DFT results

With GGA-PBE, we obtain for SrZnSbF (P4/nmm, No. 129) a calculated energy gap of 0.00 eV.
Calculations on YScGaN3 (P3m1) (-2.25% biaxial strain in the (0001) plane) with DFT-LDA yield a hole effective mass (harmonic mean over directions) of 0.544 m_0.
With GGA-PBEsol, we obtain for Ba2PCl (R-3m) a lowest zone-center optical phonon frequency (negative if imaginary) of 74.76 cm^-1, a Tr(κL)/3 at 300 K of 1.932 W/m·K, a κL (⊥ c, 300 K) of 2.407 W/m·K, a lattice thermal conductivity κL along c at 300 K of 0.980 W/m·K and a directionally averaged lattice thermal conductivity at 300 K without isotope scattering of 1.941 W/m·K.
Measurements on unstrained NbCo2Al (Fm-3m) find a saturation moment per atom of 0.338 μB (at 4.2 or 5 K). Calculations on NbCo2Al (P4/mmm) (on the lattice of NbRu2Al) with WC yield a net spin moment of 0.52 Bohr magnetons per atom.
Calculations on Mg2FeF6 (magnesium iron fluoride) (Fm-3m, No. 225) with GGA-PBEsol yield a heat of formation of -2.21 eV atom⁻¹.
Calculations on ScInN2 (scandium indium nitride) (P3m1, No. 156) with PBE0 yield a calculated energy gap of 3.20 eV.
Calculations on B3N2P (I-4m2) with PET-MAD-S 1.6 (machine-learned potential) yield an elastic modulus C44 of 300.6 GPa, a VRH Poisson's ratio of 0.173, an empirically estimated Vickers hardness of 31.76 GPa, a longitudinal acoustic velocity (polycrystalline average) of 12.64 km/s, a transverse sound velocity vt of the polycrystalline aggregate of 7.947 km/s and a θD from elastic constants of 1325 K.
As measured, unstrained Ga (Cmce) has a volume of 19.59 Å³/atom (diffraction). Calculations on alpha-Ga (-0.5% [100] uniaxial strain) with GGA-PBE yield a cell volume per atom of 20.6 Å3/atom.
Calculations on ScBr3 (scandium bromide) (Pm-3m, No. 221) with AM05 (remark: doubtful) yield a hole effective mass (harmonic mean over directions) of 1.291 m_0.
With GGA-PBEsol, we obtain for marcasite-type FeSe2 (Pnnm, No. 58) (under an applied pressure of 4 GPa) (remark: without LO-TO splitting) a highest phonon wavenumber at q = 0 (without LO–TO splitting) of 342 cm^-1.
Calculations on AlB2-type YB2 with r²SCAN yield an electronic density of states near the Fermi level (within about 0.2 eV) of 0.286 states/eV per atom, a ⟨vF⟩ of 6.517 10⁵ m/s, a Drude plasma energy ħω_p averaged over directions of 5.216 eV, a free-carrier plasma energy in the ab plane of 5.405 eV, a Drude ħω_p (c-axis component) of 4.815 eV and a ρ × λ (directional average) of 12.20 10⁻¹⁶ Ω m².
With PBE+D3, we obtain for BaSr intermetallic (Pm-3m, No. 221) an electronic density of states near the Fermi level (within about 0.4 eV) of 1.433 states/eV per atom.